Calculated properties

PBE+U gives Rb2MnSn2O6 (C222_1) an a-axis lattice constant of 7.010 Å, a length of lattice vector b of 10.85 Å and a unit cell dimension c of 11.85 Å.
DFT-PBE predicts that chalcopyrite CuGaTe2 (I-42d) (+1.5% uniaxial strain along [001]) has an a-axis lattice constant of 6.062 Å, a unit cell dimension c of 12.35 Å, a theoretical density of 5.688 g/cm3, an average nearest-neighbor distance ⟨d_NN⟩ of 2.619 Å, a d_min(Cu–first shell) of 2.595 Å and a longest Cu bond length in the first coordination shell of 2.595 Å. Experimentally, unstrained CuGaTe2 (I-42d) has a = 5.99, c = 11.9 Å. Experimentally, unstrained CuGaTe2 (chalcopyrite, I-42d) has a density of 5.95 g/cm³ (298 K).
DFT-r2SCAN predicts that CrB-type HfAl (pressurized to 10 GPa) has an a-axis lattice constant of 3.153 Å, a length of lattice vector b of 10.58 Å, a unit cell dimension c of 4.183 Å, a theoretical density of 9.776 g/cm3, an average nearest-neighbor distance ⟨d_NN⟩ of 2.679 Å and a d_min(Hf–first shell) of 2.799 Å. In the lab, HfAl (Bf type, Cmcm) at ambient pressure shows a density of 8.97 g/cm³ (powder, directly measured density). In the lab, HfAl (Cmcm) shows a = 3.253, b = 10.831, c = 4.282 Å (quoted from Edshammar, on the paper's own axes).
DFT-PBEsol gives a sheet of WMoS4 an a-axis lattice constant of 3.144 Å, a length of lattice vector b of 5.445 Å, an average nearest-neighbor distance ⟨d_NN⟩ of 2.394 Å, a geometric thickness (center to center of the outermost atoms) of 3.127 Å, a d_min(W–first shell) of 2.392 Å and a longest W bond length in the first coordination shell of 2.398 Å.